| Crystal | Space group | Case | Method | Remark | Result | observed |
|---|---|---|---|---|---|---|
| Bi2GeO5 | Cmc21 | +2% biaxial strain in the (001) plane | r2SCAN meta-GGA | - | volume 15.1 Å³/atom | unstrained Bi2GeO5 (Cmc21): volume = 14.46 Å³/atom (diffraction) |
| Sr2Pt2GaGe | P4mm | - | optB86b-vdW | - | density of states within about 0.2 eV of the Fermi level 0.697 states/eV per atom | - |
| BaV2PdO8 | P-3 | - | r2SCAN+D3(BJ)-ATM | without LO-TO splitting | highest zone-center phonon 945 cm-1 | - |
| LiMgInO3 | Imm2 | - | DFT (PBEsol) | - | static dielectric constant 15.7 | - |
| barium aluminum niobate | Fm-3m | - | DFT (PBEsol) | - | shear modulus (Hill average) 103.8 GPa; Young's modulus (Hill average) 259.5 GPa; Poisson's ratio (Hill average) 0.250; longitudinal speed of sound in a polycrystal 6.913 km/s; transverse speed of sound in a polycrystal 3.990 km/s | - |
| HfTiHg | P4/nmm | - | MS2 | - | density of states within about 0.2 eV of the Fermi level 0.993 states/eV per atom | - |
| Hg3S2Se | Imm2 | - | Stillinger-Weber (force field) | without LO-TO splitting | highest zone-center phonon 345 cm-1 | - |
| AgAcPb2Se4 | I4/mmm | - | r2SCAN meta-GGA | - | volume 29.1 Å³/atom | - |
| zincblende cadmium(II) selenide | - | +3% biaxial strain in the (111) plane, other dimensions held | DFT (PBEsol) | - | energy relative to the unstrained cell 16.73 meV/atom; mean in-plane stress, positive in tension 3.123 GPa | - |
| CsCl-type iron monosilicide | - | at 9 GPa | HSE03 | - | computed band gap 0.00 eV | FeSi (B20 cubic chiral, P213) at ambient pressure: band gap = 0.06 eV (single crystal, electrical resistivity) |
| ScAuTe2 | R-3m | - | HSE06 hybrid DFT | - | formation energy -0.90 eV/atom | - |
| IrRhSn4 | P4/mmm | - | PET-OMat-S (machine-learned potential) | - | elastic constant C44 21.12 GPa; Poisson's ratio (Hill average) 0.398; longitudinal speed of sound in a polycrystal 3.715 km/s; transverse speed of sound in a polycrystal 1.529 km/s; elastic Debye temperature 183.6 K | - |